Calculated properties

Q: What does PET-OMAD-S (machine-learned potential) give for monoclinic HfSi2N4 (P2_1/m, #11)?
A: The cell volume per atom is 12 Å³ per atom.

Q: What does optB88-vdW give for rhombohedral Ti2Pt2GeSi (R3m, #160)?
A: The electron effective mass m* is 0.54 m_e.

Task: estimate the PBE+D3(BJ) result for tetragonal Al4Sb2AsP (P-42m, #111).
Answer: electron effective mass m* 0.14 m_e

Q: What does DFT-PBE give for an atomically thin sheet of ScFeCl6 (+1% biaxial strain in its plane)?
A: The VBM depth below vacuum is 7.4 eV.

Task: estimate the DFT (LDA) result for orthorhombic InGa (Aem2, #39).
Answer: cell volume per atom 23 Å³ per atom

Task: estimate the DFT-PBEsol result for hexagonal SiO2 (P6_222, #180) (+1.5% biaxial strain in the (10-10) plane).
Answer: frequency of the lowest Γ-point optical mode (negative values denote imaginary frequencies) -31.98 1/cm

Task: estimate the DFT-PBEsol result for orthorhombic Co2PtPd (Pmmm, #47) (+0.75% biaxial strain in the (001) plane).
Answer: lattice constant a 2.659 angstrom, b lattice parameter 3.698 angstrom, lattice parameter c 5.256 angstrom, density 13.47 g cm⁻³, average nearest-neighbor distance ⟨d_NN⟩ 2.613 angstrom and min. Pd–1NN distance 2.628 angstrom

Q: What does DFT (LDA) give for HgZnSe2 (P3m1) (remark: doubtful)?
A: The Hill-averaged shear modulus G_H is 19.59 GPa, the modulus of elasticity (Hill average) is 53.14 GPa, the C11 is 83.71 GPa, the C12 is 50.25 GPa, the C13 is 43.61 GPa and the C33 is 115.5 GPa.

Q: What does DFT-r2SCAN give for hexagonal GeTiO4 (P6_3mc, #186)?
A: The density is 2.254 g cm⁻³, the average nearest-neighbor distance ⟨d_NN⟩ is 1.746 angstrom, the lattice constant a is 5.774 angstrom, the lattice parameter c is 9.415 angstrom and the average distance from the Ti site to its 4 nearest neighbors is 1.799 angstrom.

Task: estimate the DFT-PBEsol result for hexagonal LaPd5 (P6/mmm, #191) (-1.5% biaxial strain in the (0001) plane).
Answer: mean density of states in a window of roughly ±0.2 eV centred on E_F 0.783 states/eV per atom

Task: estimate the PET-OMat-S (machine-learned potential) result for Ge2InSb3Se8 (C222).
Answer: formation energy per atom -0.2 eV atom⁻¹

Q: What does DFT-PBEsol give for monoclinic HgZnSeTe (P2, #3) (-1.5% biaxial strain in the (001) plane)?
A: The distance from zinc to the furthest atom in its first coordination sphere is 2.782 angstrom and the (001) out-of-plane strain is 1.431 %.

Task: estimate the DFT-PBE result for Cs2SnCdI6 (P4/m) (+0.75% biaxial strain in the (100) plane) (remark: doubtful).
Answer: electron effective mass m* 0.36 m_e

Task: estimate the DFT-PBE result for trigonal Zr2InS3 (P-3m1, #164).
Answer: lattice constant a 3.675 angstrom, lattice parameter c 11.34 angstrom, density 4.927 g cm⁻³, average nearest-neighbor distance ⟨d_NN⟩ 2.726 angstrom, min. In–1NN distance 3.433 angstrom and distance from indium to the furthest atom in its first coordination sphere 3.675 angstrom

Q: What does DFT (LDA) give for half-Heusler MgNiBi (at 2 GPa)?
A: The cell volume per atom is 19 Å³ per atom.

Task: estimate the RPBE result for an atomically thin sheet of GeBi2SeTe3 (remark: doubtful).
Answer: VBM depth below vacuum 4.4 eV

Experiment gives Ca4Sb2O (I4/mmm) a volume of 25.53 Å³/atom (diffraction).
Task: estimate the CHGNet 0.3.0 (machine-learned potential) result for anti-Ruddlesden-Popper Ca4Sb2O.
Answer: cell volume per atom 26 Å³ per atom

Q: What does PET-MAD-S 1.6 (machine-learned potential) give for orthorhombic HfNb2WN4 (Pmm2, #25)?
A: The compression modulus is 258 GPa.

Task: estimate the PBE+D3(BJ) result for monoclinic Ag3Cu3Sn2 (Pm, #6) (-1% biaxial strain in the (001) plane).
Answer: calculated band gap 0.0 eV

In experiments on LiFePO4 (olivine, Pnma), the ordered moment is 3.93 μB (single crystal, for Fe, 10 K, single-crystal neutron diffraction).
Q: What does HSEsol give for LiFePO4 (Fdd2) (spins ferromagnetic)?
A: The maximum spin magnetic moment on a single atom is 3.701 Bohr magnetons.

Q: What does PBE+D3(BJ) give for Al4Se3S (P3m1)?
A: The C13 is 9.49 GPa, the C33 is 36.99 GPa and the C44 is 8.48 GPa.

Task: estimate the DFT-PBEsol result for TaWRu2Co2 (Imm2).
Answer: density 14.15 g cm⁻³, average nearest-neighbor distance ⟨d_NN⟩ 2.519 angstrom, lattice constant a 4.747 angstrom, b lattice parameter 4.957 angstrom, lattice parameter c 6.829 angstrom and average distance from the W site to its 16 nearest neighbors 2.873 angstrom

Task: estimate the HSE06@PBE result for an atomically thin sheet of SnS2.
Answer: calculated band gap 2.4 eV

Task: estimate the PW91 result for monoclinic Ge4SSe2Te (Pm, #6) (+0.5% biaxial strain in the (001) plane).
Answer: calculated band gap 0.7 eV

Q: What does PET-OMat-S (machine-learned potential) give for trigonal TiRuNbN3 (P3m1, #156)?
A: The cell volume per atom is 10 Å³ per atom.

Task: estimate the WC result for Ga2AlB3P6 (P3m1) (remark: doubtful: it includes the strain energy of another functional's geometry).
Answer: formation energy per atom 0.1 eV atom⁻¹

Task: estimate the SCAN result for tetragonal Ca2TiSnO6 (P4/mmm, #123).
Answer: cell volume per atom 12 Å³ per atom

Q: What does PBE0 give for rhombohedral Cs2NaCoF6 (R-3m, #166)?
A: The magnetization M is 0.2 μ_B/atom.

Q: What does DFT (LDA) give for L12 HfAl3 (Pm-3m, #221) (remark: doubtful)?
A: The Fermi velocity averaged over the Fermi surface is 7.673 10⁵ m/s.

Task: estimate the DFT-PBE result for NaNbS2 (P63/mmc) (-3.6% biaxial strain in the (10-10) plane).
Answer: calculated smallest valence-to-conduction band gap at the same k-point 1.387 eV

Q: What does optB88-vdW give for monoclinic TaPtTe4 (P2/m, #10) (at 6 GPa)?
A: The mean density of states in a window of roughly ±0.2 eV centred on E_F is 0.610 states/eV per atom.

Q: What does SevenNet-l3i5 (machine-learned potential) give for monoclinic Cd2Zn2SSe3 (Pm, #6)?
A: The Hill-averaged shear modulus G_H is 16.58 GPa, the modulus of elasticity (Hill average) is 44.91 GPa, the ν_VRH is 0.354, the aggregate compressional wave velocity V_P is 3.830 km/s, the polycrystalline shear wave velocity is 1.819 km/s and the elastic-constant Debye temperature T_D is 206.0 K.